{"formula": "lithium chromium titanate (LiCrTiO4)", "sg": "Imma", "case": "+0.8% biaxial strain parallel to (010)", "xc": "PBEsol", "unit-cell parameter a [Å]": 5.828, "b-axis lattice constant [Å]": 5.878, "c [Å]": 8.287, "ρ_calc [g/cc]": 3.996, "mean distance to the closest neighbouring atom [Å]": 1.963, "distance from chromium to the closest atom in its first coordination shell [Å]": 1.977}
{"formula": "MnFe2Co", "sg": "C2/m", "case": "uniaxial [100] strain of -2.4%", "xc": "PBE", "unit-cell parameter a [Å]": 8.320, "b-axis lattice constant [Å]": 4.016, "c [Å]": 5.722, "ρ_calc [g/cc]": 8.302, "mean distance to the closest neighbouring atom [Å]": 2.410, "distance from manganese to the closest atom in its first coordination shell [Å]": 2.406}
{"formula": "β-zirconium", "xc": "PBEsol", "unit-cell parameter a [Å]": 3.514, "ρ_calc [g/cc]": 6.981, "mean distance to the closest neighbouring atom [Å]": 3.043, "shortest interatomic distance involving Zr [Å]": 3.043, "experiment": "a = 3.609 Å (β, cI2), density = 6.44 g/cm³ (β, bcc, high-temperature phase)"}
{"formula": "BaSr2Ru3O9", "sg": "P4/mmm", "xc": "PBEsol", "unit-cell parameter a [Å]": 3.941, "c [Å]": 11.79, "ρ_calc [g/cc]": 6.891, "mean distance to the closest neighbouring atom [Å]": 2.119}
{"formula": "NaLiTaNbO6", "sg": "C2", "case": "-1% biaxial strain parallel to (100)", "xc": "PBE", "unit-cell parameter a [Å]": 5.203, "b-axis lattice constant [Å]": 9.646, "c [Å]": 5.320, "ρ_calc [g/cc]": 5.042, "mean distance to the closest neighbouring atom [Å]": 2.003, "distance from sodium to the closest atom in its first coordination shell [Å]": 2.305}
{"formula": "MnBi2Te4", "case": "2D form", "xc": "PBE", "unit-cell parameter a [Å]": 4.340, "mean distance to the closest neighbouring atom [Å]": 3.003, "separation of the outermost nuclei along the surface normal [Å]": 10.89}
{"formula": "HfNb2N3", "sg": "P-3m1", "xc": "PBEsol", "unit-cell parameter a [Å]": 3.115, "c [Å]": 7.691, "ρ_calc [g/cc]": 10.44, "mean distance to the closest neighbouring atom [Å]": 2.205}
{"formula": "ordered Cs0.5K0.5Br", "sg": "P-3m1", "xc": "PBEsol", "unit-cell parameter a [Å]": 4.725, "c [Å]": 8.398, "ρ_calc [g/cc]": 3.394, "mean distance to the closest neighbouring atom [Å]": 3.386, "distance from potassium to the closest atom in its first coordination shell [Å]": 3.326, "distance from K to its farthest first-shell neighbor [Å]": 3.326}
{"formula": "MnP-type iron monophosphide", "xc": "PBEsol", "remark": "not the ground state", "unit-cell parameter a [Å]": 5.096, "b-axis lattice constant [Å]": 3.007, "c [Å]": 5.699, "ρ_calc [g/cc]": 6.603, "mean distance to the closest neighbouring atom [Å]": 2.202, "distance from iron to the closest atom in its first coordination shell [Å]": 2.202, "experiment": "a = 5.203, b = 3.108, c = 5.802 Å (orthorhombic MnP-type, Pnma setting, powder X-ray diffraction, on the paper's own axes), density = 6.07 g/cm³ (MnP type, 298 K)"}
{"formula": "NbTi3Si4", "sg": "Pmmm", "xc": "PBE", "unit-cell parameter a [Å]": 3.585, "b-axis lattice constant [Å]": 4.405, "c [Å]": 7.582, "ρ_calc [g/cc]": 4.838, "mean distance to the closest neighbouring atom [Å]": 2.601, "distance from silicon to the closest atom in its first coordination shell [Å]": 2.583}
{"formula": "PtVSi", "sg": "P63/mmc", "xc": "PBEsol", "unit-cell parameter a [Å]": 4.203, "c [Å]": 5.293, "ρ_calc [g/cc]": 11.24, "mean distance to the closest neighbouring atom [Å]": 2.500, "distance from silicon to the closest atom in its first coordination shell [Å]": 2.427, "distance from Si to its farthest first-shell neighbor [Å]": 2.764}
{"formula": "orthorhombic magnesium silicon nitride", "sg": "Pna21", "case": "+1.6% biaxial strain parallel to (001)", "xc": "PBE", "unit-cell parameter a [Å]": 5.394, "b-axis lattice constant [Å]": 6.599, "c [Å]": 4.982, "ρ_calc [g/cc]": 3.012, "mean distance to the closest neighbouring atom [Å]": 1.847, "distance from magnesium to the closest atom in its first coordination shell [Å]": 2.097, "experiment": "MgSiN2 (Pna21): a = 5.271, b = 6.469, c = 4.984 Å (10 K, time-of-flight neutron powder diffraction, on the paper's own axes); unstrained MgSiN2 (Pna21): density = 3140 kg/m³ (ceramic, 300 K)"}
{"formula": "Co6MnO8", "sg": "R-3m", "xc": "PBE+U", "unit-cell parameter a [Å]": 6.033, "c [Å]": 14.73}
{"formula": "SnSi4Ge5", "sg": "R3m", "case": "-2% biaxial strain in the (0001) plane", "xc": "PBEsol", "unit-cell parameter a [Å]": 3.911, "c [Å]": 49.57, "ρ_calc [g/cc]": 4.509, "mean distance to the closest neighbouring atom [Å]": 2.403, "distance from silicon to the closest atom in its first coordination shell [Å]": 2.371, "distance from Si to its farthest first-shell neighbor [Å]": 2.399}
{"formula": "La2CoAlO6", "sg": "P4/mmm", "case": "at 5 GPa", "xc": "PBE", "unit-cell parameter a [Å]": 3.784, "c [Å]": 7.561, "ρ_calc [g/cc]": 7.053, "mean distance to the closest neighbouring atom [Å]": 2.044, "mean distance d_avg of the 6 nearest atoms from the Co site [Å]": 1.891}
{"formula": "Mg2Cu2SiGeO8", "sg": "Imm2", "case": "+1.2% biaxial strain in the (100) plane", "xc": "PBEsol", "unit-cell parameter a [Å]": 5.681, "b-axis lattice constant [Å]": 6.004, "c [Å]": 8.154, "ρ_calc [g/cc]": 4.829, "mean distance to the closest neighbouring atom [Å]": 1.815, "distance from silicon to the closest atom in its first coordination shell [Å]": 1.673}